First-principles data

DFT-PBE run on ScInN2 (R-3m), (11-20) surface, 8.1 Å film finished: electron affinity χ = 3.66 eV
DFT-r2SCAN run on AlSc₂N₃(001) slab (I4/mmm, no. 139), 19.6 Å thick finished: electron affinity χ = 2.62 eV
HSE06@PBE run on CsKO(110) slab (F4̄3m, no. 216), 4.7 Å thick finished: electron affinity χ = 1.11 eV
WC run on CrTaO₄(100) slab (Pmn2₁, no. 31), 4.5 Å thick finished: electron affinity χ = 5.04 eV
DFT-PBE run on ScInSb₂Te₆, neutral indium-on-antimony antisite (site 1 of 2) in a sheet, 20-atom supercell (remark: doubtful) finished: electron affinity χ = 4.71 eV
DFT-PBE run on ZrSe₂(100) slab (Pca2₁, no. 29), 10.0 Å thick finished: electron affinity χ = 3.25 eV [measured: ZrSe2 (P-3m1): electron affinity = 5.02 eV ((001) face, photoemission threshold minus known band gap)]
LAK run on BaCd₂P₂(101̄1) slab (P3̄m1, no. 164), 3.4 Å thick finished: electron affinity χ = 2.44 eV
HSE06@PBE run on In₂SeS (P3m1, no. 156), 2D slab, 4 monolayers (remark: doubtful) finished: electron affinity χ = 4.44 eV
DFT-PBE run on LaCuO2, (11-20) film, about 8 Å thick, with Al for the outermost La finished: electron affinity χ = 3.23 eV
DFT-HSE06 run on MoS2, sheet finished: electron affinity χ = 4.01 eV
PBE+U run on Zn₂SeS(100) slab (Pmn2₁, no. 31), 5.8 Å thick finished: electron affinity χ = 3.39 eV
DFT-PBE run on 4H-SiC(101̄0) slab (P6₃mc, no. 186), H-passivated thin film, t = 10.7 Å finished: electron affinity χ = 2.44 eV
PBEsol+D3 run on rhombohedral Bi₂Se₃, 2D slab, 3 monolayers finished: electron affinity χ = 5.17 eV
DFT-HSE06 run on GaSe, neutral gallium-on-selenium antisite in a sheet, 36-atom supercell (remark: doubtful) finished: electron affinity χ = 4.78 eV
PBE0+D3(BJ) run on In3AsSb2 (Imm2), (010) surface, 6.9 Å film finished: electron affinity χ = 3.83 eV
PBE+D3(BJ) run on In3Ga3S2Se4 (Cm), sheet, 2 layers (remark: doubtful) finished: electron affinity χ = 4.38 eV